Calculated properties

Crystal	Symmetry	System	measured	Functional	Remark	Calculated band gap [eV]
Pb7S3SeTe3	R3m, rhombohedral	(10-10) in-plane biaxial strain of -3%	-	BEEF-vdW	doubtful: the gap is so narrow that the bands may be crossed or inverted	0.1
Pt5InGe	P4/mmm, tetragonal	(001) in-plane biaxial strain of +1.5%	-	r2SCAN-L	-	0.0
Mg2SnO4	C2/m	-	-	HSE	-	4.2
C8H7BrO2	P-1, triclinic	under 4 GPa	-	HSE06+D3(BJ)	doubtful: the cell isn't fully relaxed	3.1
Ge2Bi2S5	Cm	-	-	GGA-PBEsol	-	0.4
YAuOS	Cmme, orthorhombic	(001) plane strained biaxially by +2%, remaining dimensions unchanged	-	GGA-PBEsol	-	0.5
Cs2KPb2Cl8	P-1, triclinic	-	-	AM05	-	0.0
monoclinic tantalum(IV) telluride	C2/m, monoclinic	-	band gap 0 eV (metallic, no gap)	MS-PBEl	-	0.0